Simulation summary

Pb3Se2Te (P2/m), (110) face, 7.6 Å film by DFT-r2SCAN => surface energy per unit area 0.4 J/m2
ordered Na0.5Li0.5RaAgAs2 (C222) by DFT-HSE06 => volume 25 Å3/atom
Ca2PdAu3In2 (P3m1), V(Au)⁰ center (next to 1 Au, 4 Ca, 3 In and 3 Pd), 32-atom cell, from the pure elements by WC (remark: doubtful: it includes the strain energy of another functional's geometry) => defect formation enthalpy ΔH_f 1.3 eV
Cs2NaScH6 (Fm-3m), (110) surface, 12.5 Å film by WC => E_vac − E_VBM 4.8 eV
ordered SnPtS3.5Te0.5 (Cm), Te(Sn)⁰ center (next to 5 S and 1 Te), 24-atom cell, from the pure elements by DFT-PBEsol => defect formation enthalpy ΔH_f 1.6 eV
Na2PdH6 (Fm-3m), (111) face, 12.5 Å film by DFT-HSE06 => calculated min. direct gap 4.274 eV
Hf3RhCu2, (110)-cut slab, about 9 Å thick ({110} on the underlying cubic axes), with Ni for the outermost Cu by DFT-r2SCAN => vacuum work function 4.0 eV
trirutile-type nickel tantalate, (001) face, 9.0 Å film by PBEsol+DMFT => largest persistent d-electron local moment in the paramagnet 1.939 μB, maximum instantaneous local moment of a d shell 1.962 μB
RbHgF2Br (P2_1/m), (110) face, 15.6 Å film by DFT (LDA) => E_vac − E_VBM 6.7 eV
ordered Hf0.25Zr0.25Ti0.5O2 (P2) by DFT-r2SCAN => directionally averaged hole effective mass (harmonic mean) 1.771 m₀
Zr4NiS8 (C2/m), neutral C interstitial, 26-atom cell by PBEsol+DMFT => largest persistent d-electron local moment in the paramagnet 0.711 μB, maximum instantaneous local moment of a d shell 1.075 μB
LaScGa2 (Fm-3m), (110) face, 12.5 Å film by DFT-r2SCAN => density of states within about 0.2 eV of the Fermi energy 0.662 states/eV per atom
ordered Ta0.5Nb0.5PtSi (Pmn2_1) by PET-OMat-S (machine-learned potential) => Voigt–Reuss–Hill shear modulus 86.25 GPa, E_VRH 228.3 GPa, highest Γ-point phonon frequency of the simulation cell 417.2 cm-1, E_mix (ref. NbPtSi and TaPtSi, both Pnma) -2.528 meV atom⁻¹, VRH Poisson's ratio 0.324, polycrystalline longitudinal sound velocity 5.049 km s⁻¹
VWMoRu (F-43m) by DFT-HSE06 => calculated electronic band gap 0.0 eV
Rb2PdSe2 (Immm), Pd(i)⁰ center, 35-atom cell, from the pure elements by DFT-r2SCAN => defect formation enthalpy ΔH_f 1.4 eV
CsCu4Se3 (P4/mmm) by DFT-r2SCAN => unit cell dimension a 4.073 Å, lattice constant c 10.19 Å; vs expt.: a = 4.09, c = 10.07 Å
PtPd4Cu4 (I4/mmm) by EAM (force field) (remark: without LO-TO splitting) => highest optical phonon frequency at Γ 211 cm-1
RuI3 (ruthenium(III) iodide) (P6_3/mcm), Fe(Ru) center, 1 in 6 by DFT-r2SCAN (remark: doubtful: it includes the strain energy of another functional's geometry) => substitution energy E_sub -0.8 eV
LiCaBi (Pnma), (100) face, 11.5 Å film by HSEsol (remark: doubtful: the cell's symmetry or starting geometry may have kept it from a lower structure) => E_vac − E_VBM 3.7 eV
Sc2GeO5 (C2/c), neutral O vacancy (site 7 of 8), 48-atom cell by optB88-vdW => calculated largest energy gap near the Fermi level 2.952 eV, calculated energy separation between the highest filled and lowest empty states 1.268 eV
La5Ag4 (C2/m), (010) face, 4.0 Å film by DFT-HSE06 (remark: doubtful: it includes the strain energy of another functional's geometry) => surface energy per unit area 0.8 J/m2
MgLu2TiO6 (P2_1/c), (010) face, 5.5 Å film by DFT-HSE06 => calculated min. direct gap 4.660 eV
BaCo6As4 (I4/mmm) by SevenNet-0 (machine-learned potential) => lowest zone-centre optic mode frequency (negative when imaginary) 56.75 cm-1
AsNbO4 (P-1), Nb(As)⁰ center, 36-atom cell, from the pure elements by HSE06+D3(BJ) (remark: doubtful: it includes the strain energy of another functional's geometry) => defect formation enthalpy ΔH_f -0.6 eV
Nb6WC2N5 (P1), V(N)⁰ center (site 3 of 5), 28-atom cell, from the pure elements by BEEF-vdW (remark: doubtful: it includes the strain energy of another functional's geometry) => defect formation enthalpy ΔH_f 3.7 eV
ordered Hf0.5Ti0.5N (P6_3/mmc), (11-20) face, 4.6 Å film by DFT-PBEsol => density of states within about 0.2 eV of the Fermi energy 0.640 states/eV per atom
NpCl3 (P63/m), (0001) surface, 4.2 Å film by LDA+U+SOC => largest single-site spin moment (m_max) 3.617 μB, maximum absolute m_orb over all atomic sites 5.442 μB
Hf3TiS3Se5 (Pm), sheet, 1 layer by r²SCAN+D3(BJ) => CBM effective mass 0.40 m₀
Ti5TaCo4 (P4/mmm), (110) face, 4.2 Å film by DFT-PBEsol => vacuum work function 4.2 eV
Ba2HgAsBi (Cmc2_1), (100) face, 9.5 Å film by PET-OMat-S (machine-learned potential) => surface energy per unit area 0.5 J/m2
Cs5CuSb2 (R-3m) by DFT-r2SCAN => volume 45 Å3/atom
Zr3TaWC5 (R3m) by DFT-PBEsol => density of states within about 0.4 eV of the Fermi energy 0.276 states/eV per atom